DFT results

PbGe4Se3Te2 (I4mm); LAK; computed band gap: 0.23 eV
Na4GaCl5 (C2/m); GW (G₀W₀@r2SCAN); computed band gap: 5.89 eV
Ruddlesden-Popper Ca3Ti2O7, +0.75% equibiaxial strain in (001); HSE06; computed smallest direct gap: 4.007 eV; vs expt.: unstrained Ca3Ti2O7 (Cmc21): band gap 3.94 eV (single crystal, 300 K, optical absorption)
Ru3Ge (Fm-3m); HSE06 (remark: doubtful: it includes the strain energy of another functional's geometry); formation energy: -0.03 eV per atom
K2NbBr4I2 (I4/mmm); r2SCAN; density: 3.896 g/cm³; mean distance to the nearest neighbour: 2.881 Å; lattice constant a: 7.483 Å; lattice constant c: 11.33 Å; mean distance from the K site to its 12 nearest neighbours: 3.832 Å
TaSi3C2Ge2 (P-4m2); PBEsol; density of states within about 0.2 eV of the Fermi level: 0.315 states/eV per atom
Cu3Au-type PtCu3, -1% equibiaxial strain in (110); HSE06; density of states within about 0.2 eV of the Fermi level: 0.256 states/eV per atom; energy relative to the unstrained cell: 2.304 meV/atom; mean in-plane stress, positive in tension: -2.834 GPa
Li2MgZrSeS3 (Pm); HSE06; computed smallest direct gap: 1.435 eV; hole mass (harmonic mean over directions): 0.660 m_e
Fe3InSn2 (P6/mmm), external pressure of 16 GPa; PBEsol; change in volume: -9.600 %
InGaAl5As7 (R3m), same cell size and shape as InGaAl5P7; HSE06; computed band gap: 1.31 eV
hcp Fe, spin-parallel state; WC; density of states within about 0.4 eV of the Fermi level: 1.243 states/eV per atom; largest spin moment on one atom: 0.001 μB; vs expt.: Fe (γ (fcc)): ordered moment 0.7 μB (for Fe, precipitates in fcc copper, 1.5-4.6 K, neutron diffraction)
In5N2As2Sb (R3m); PBEsol+D3 (remark: doubtful: it includes the strain energy of another functional's geometry); formation energy: 0.06 eV per atom
Pb2Zn3HgTe6 (C2/m); vdW-DF-cx (remark: doubtful: it includes the strain energy of another functional's geometry); formation energy: -0.21 eV per atom
SrTlO6I (P312); rSCAN; volume: 15.3 Å³ per atom
Zn4NiMnGa2 (P4/mmm); r2SCAN (remark: not the ground state); magnetic moment: 0.51 μB per atom
Ti6C5Se (C2/m); r2SCAN; density: 5.199 g/cm³; mean distance to the nearest neighbour: 2.123 Å; lattice constant a: 5.528 Å; lattice constant b: 9.541 Å; lattice constant c: 5.489 Å; β of the conventional cell: 109.9 °